## CdIn2Se4 [R-3m]
HSE06+D3 results
net spin moment: 0.0 Bohr magnetons per atom

## lutetium hafnium tin sulfide (Lu2HfSnS6) [Fdd2, no. 43], (012) face
r2SCAN+rVV10 results
surface energy σ: 0.6 J/m²

## Be13C5N2 [P4/mmm, no. 123]
r2SCANh results
calculated band-gap energy: 2.5 eV

## nickel aluminum silicide (Ni3Al2Si3) [R3m, no. 160], (10-17) face, treated as non-magnetic
r2SCAN results
surface energy σ: 1.5 J/m²

## Ca-Ag compound Ca2Ag5 [Ibam, no. 72]
r2SCAN results
enthalpy of formation: -0.2 eV atom⁻¹

## ZnV2O6 [C2/m]
HSE06 results
calculated minimum direct energy gap: 4.15 eV
crystallographic density D_x: 3.75 g cm⁻³
decomposition energy (negative if stable): 18 meV atom⁻¹
experiment: smallest direct gap 2.6 eV (powder, diffuse reflectance); ZnV2O6 (C2): density 4350 kg/m³

## TlAgSi2O6 [C2/c, no. 15]
r2SCAN results
net spin moment: 0.0 Bohr magnetons per atom

## MgNiTi3SnO10 [P2/m, no. 10], (011) face, slab: large
the study of adsorption in HSE06 (starting from r2SCAN's structures) results
O adsorption energy (HSE06): 3.13 eV

## cadmium zinc sulfide (CdZnS2) [R32, no. 155], (02-21) face
r2SCAN+rVV10 results
surface energy σ: 0.4 J/m²

## InGa5(OH)6F12 [P-3, no. 147], (10-10) face
r2SCAN results
remark: perhaps lowered by a distortion
surface energy σ: 0.6 J/m²

## mercury niobium sulfide (HgNb2S4) [R-3m, no. 166]
r2SCAN+rVV10 results
crystallographic density D_x: 5.98 g cm⁻³
atomisation energy per atom: 4.85 eV atom⁻¹
DOS at E_F: 0.652 per eV per atom

## wolframite-type MnMoO4 [P2/c, no. 13]
r2SCAN+U results
oxygen evolution overpotential η: 0.92 V
ΔG_O* − ΔG_OH*: 2.15 eV
Gibbs free energy of OH adsorption: 1.21 eV
absolute difference between 1.6 eV and the free energy change of the OH-to-O step: 0.55 eV

## Ti2CoAl3 [P-4m2], (100) surface
r2SCAN results
surface energy σ: 2.1 J/m²

## Cu3SiTe4 [I-42m, no. 121]
r2SCAN+rVV10 results
bulk modulus: 64 GPa

## ScMo3 [P4/nmm]
PBEsol results
net spin moment: 0.0 Bohr magnetons per atom

## Pd-Ag-Zn-Al compound Pd3Ag3Zn2Al4 [P-3m1, no. 164], (11-20) face
r2SCAN results
surface energy σ: 1.1 J/m²

## barium gallium selenide (BaGa4Se7) [Pc, no. 7]
r2SCAN+rVV10 results
enthalpy of formation: -1.0 eV atom⁻¹

## platinum bismuth selenide (Pt3Bi5Se) [P31m, no. 157]
r2SCAN+D4 results
enthalpy of formation: -0.3 eV atom⁻¹

## AgC12As4N12F31 [P1, no. 1]
HSE06+D3 results
calculated band-gap energy: 3.1 eV

## nickel cobalt oxide (Ni3CoO6) [Ia-3, no. 206]
r2SCAN results
crystallographic density D_x: 6.03 g cm⁻³
decomposition energy (negative if stable): 36 meV atom⁻¹
atomisation energy per atom: 4.68 eV atom⁻¹
DOS at E_F: 0.12 per eV per atom

## Gd12Mg3Al10Si6O48 [P1, no. 1]
HSE06 results
calculated minimum direct energy gap: 4.92 eV

## erbium zinc silicide (Er3Zn6Si2) [R-3m, no. 166]
a learned potential, on slabs that it relaxed and DFT didn't results
weighted surface energy ⟨γ⟩ from the Wulff construction (slabs optimised with an ML potential, not with DFT): 1.41 J/m²
Wulff area fraction of the main facet family from slabs relaxed with a machine-learning potential but not with DFT: 24 %
Wulff shape flatness (MLIP-relaxed slabs, no DFT relaxation): 1.07
Wulff shape elongation (MLIP-relaxed slabs, no DFT relaxation): 1
sphericity Ψ of the Wulff construction from slabs optimized with a machine-learned interatomic potential and not with DFT: 0.97

## holmium nickel gallium carbide (Ho6Ni13Ga3C) [R-3m, no. 166], treated as non-magnetic
r2SCAN results
crystallographic density D_x: 9.84 g cm⁻³
DOS at E_F: 0.701 per eV per atom

## K2Ta3Ru8In2Sn5 [P-4m2, no. 115]
r2SCAN+rVV10 results
modulus of rigidity: 21 GPa
Young's modulus E: 52 GPa

## NbO(PO4) [P2_12_12_1, no. 19], (001) face
r2SCAN results
surface energy σ: 1.0 J/m²

## Y2O2(CN2) [P-3m1, no. 164]
HSE06 results
calculated band-gap energy: 5.2 eV

## Na-Fe-Pt compound NaFePt2 [Pnma, no. 62], elements: metals
r2SCAN results
ΔE for the lowest-energy site swap of two unlike atoms: 0.24 eV

## potassium gadolinium fluoride (KGdF4) [Pnma, no. 62]
PBEsol ΔSCF, scaled to measurement results
predicted lowest Ce³⁺ 4f → 5d excitation energy: 4.97 eV

## Li13Cu4MgAl15Se7S25 [P1, no. 1]
r2SCAN results
enthalpy of formation: -1.3 eV atom⁻¹

## Ca2PbSnSi2O10 [P-1, no. 2]
r2SCAN results
crystallographic density D_x: 5.11 g cm⁻³
decomposition energy (negative if stable): 13 meV atom⁻¹
atomisation energy per atom: 5.54 eV atom⁻¹

## KTi4GeO2Te2 [Amm2, no. 38]
r2SCAN results
enthalpy of formation: -1.7 eV atom⁻¹

## brookite (TiO2), face: (0 0 1)
r2SCAN, with faces that a learned potential relaxed and DFT didn't results
formation energy of a 5 nm nanoparticle from MLIP-relaxed slabs (no DFT relaxation): -3.222 eV atom⁻¹